1. trigonal In$_2$SeS (P3m1): optB86b-vdW volume 32.4 Å³ per atom
2. triclinic K$_4$ZrO$_4$ (P-1): r2SCAN+rVV10 volume 20.0 Å³ per atom
3. YNb2O6 (C2/m): DFT-r2SCAN volume 13.6 Å³ per atom
4. monoclinic Ca$_5$Si$_2$N$_6$ (C2/m): r2SCAN+rVV10 volume 14.0 Å³ per atom [experiment: volume = 14.34 Å³/atom (293 K, diffraction)]
5. Ga2Te5 (C2/m): DFT-r2SCAN volume 35.1 Å³ per atom
6. ZrNiCd (Cmcm): DFT-r2SCAN volume 17.9 Å³ per atom
7. high-temperature clinoenstatite (MgSiO$_3$) (C2/c): DFT-HSE06 volume 10.8 Å³ per atom [experiment: MgSiO3 (Pbca): volume = 10.41 Å³/atom (diffraction)]
8. tetragonal Na$_2$InAlS$_4$ (I-4): r2SCAN+rVV10 volume 23.9 Å³ per atom
9. triclinic Sn$_7$MoO$_{16}$ (P-1): DFT-r2SCAN volume 11.0 Å³ per atom
10. BeSiSb2 (I-42d), no spin: r2SCAN+rVV10 volume 24.3 Å³ per atom
11. orthorhombic HfTa$_3$Co$_2$ (Fmm2): DFT-r2SCAN volume 15.8 Å³ per atom
12. Pr2Rh5Sn4 (Fmmm): DFT-r2SCAN volume 21.3 Å³ per atom
13. monoclinic Hf$_{15}$PbGe$_{16}$ (Cm): DFT-r2SCAN volume 18.6 Å³ per atom
14. cubic Nb$_3$Zn$_3$N (Fd-3m): r2SCAN+rVV10 volume 13.9 Å³ per atom
15. monoclinic Mg$_5$Au$_2$Cd$_4$ (C2/m): DFT-r2SCAN volume 19.8 Å³ per atom
16. triclinic Ga$_7$Ta$_8$ReF$_{48}$ (P1): DFT-r2SCAN volume 16.0 Å³ per atom
17. tetragonal LaThPd$_6$ (P4/mmm): DFT-r2SCAN volume 18.5 Å³ per atom
18. Ag8Al (I4/mmm): DFT-r2SCAN volume 17.0 Å³ per atom
19. monoclinic ZnInGeSb$_3$ (Cm): r2SCAN+rVV10 volume 30.2 Å³ per atom
20. cubic Mg$_4$Te$_3$Se (Pm-3m): DFT-r2SCAN volume 25.0 Å³ per atom
21. trigonal BaMg$_{17}$Zn$_{18}$Se$_{18}$S$_{18}$ (P3m1): r2SCANh volume 23.2 Å³ per atom
22. orthorhombic K$_2$AuSb (Cmcm): DFT-r2SCAN volume 34.0 Å³ per atom
23. orthorhombic LaSb$_3$O$_9$ (Cmcm): DFT-HSE06 volume 13.2 Å³ per atom [experiment: LaSb3O9 (P21/m): volume = 13.25 Å³/atom (293 K, diffraction)]
24. Zr5Sn2C3 (R-3m): DFT-PBEsol volume 16.6 Å³ per atom
25. TiP2S6 (Fdd2): r2SCAN+rVV10 volume 24.8 Å³ per atom [experiment: volume = 24.13 Å³/atom (diffraction)]
26. tetragonal TiTaSe (P4/nmm): r2SCAN+rVV10 volume 18.6 Å³ per atom
27. tetragonal Cu$_2$GaBS$_4$ (I-4): DFT-r2SCAN volume 16.2 Å³ per atom
28. tetragonal Cd$_8$Ge$_7$SiP$_{16}$ (I-4), no spin: r2SCANh volume 22.2 Å³ per atom
29. monoclinic Ga$_2$AlAsTe$_3$ (Cm): r2SCAN+rVV10 volume 28.6 Å³ per atom
30. monoclinic CrAl$_{31}$Bi$_{16}$Sb$_{16}$ (C2): r2SCAN+rVV10 volume 30.5 Å³ per atom
31. L21 YPd$_2$In: DFT-r2SCAN volume 19.2 Å³ per atom
32. monoclinic TbAs$_3$Te$_6$ (P2$_1$/m): r2SCAN+rVV10 volume 30.0 Å³ per atom